Calculated properties

Q: What does DFT-r2SCAN give for LiHTa$_{2}$O$_{6}$ (space group R3, No. 146) (pressurized to 10 GPa)?
A: The cell volume per atom is 9 Å³ per atom.

Q: What does PET-OMat-S+D3(BJ) (machine-learned potential) give for Cd$_{2}$OS (space group P3m1, No. 156) (+2.4% equibiaxial strain in (0001))?
A: The cell volume per atom is 21 Å³ per atom.

Task: estimate the PET-OMAD-S (machine-learned potential) result for In$_{2}$PAs (space group P$\bar{4}$m2, No. 115) (+1% equibiaxial strain in (001)).
Answer: cell volume per atom 27 Å³ per atom

Q: What does GFN1-xTB (tight binding) give for SiGe (space group Cm, No. 8) (pressurized to 1 GPa)?
A: The cell volume per atom is 23 Å³ per atom.

Task: estimate the CHGNet 0.3.0 (machine-learned potential) result for BaMnSb2 (space group I4/mmm).
Answer: cell volume per atom 31 Å³ per atom
As measured, BaMnSb2 (I4/mmm) has a volume of 31.22 Å³/atom (diffraction).

Q: What does rigid-ion Morse (force field) give for GeSiO$_{4}$ (space group Cmmm, No. 65) (uniaxial [100] strain of -2.4%)?
A: The cell volume per atom is 9 Å³ per atom.

Q: What does EAM (force field) give for intermetallic CoCuAl$_{5}$ (space group Cm, No. 8) (+1% equibiaxial strain in (010))?
A: The cell volume per atom is 15 Å³ per atom.

Task: estimate the DFT-PBEsol result for MgZnO$_{2}$ (magnesium zinc oxide) (space group R3m, No. 160).
Answer: cell volume per atom 12 Å³ per atom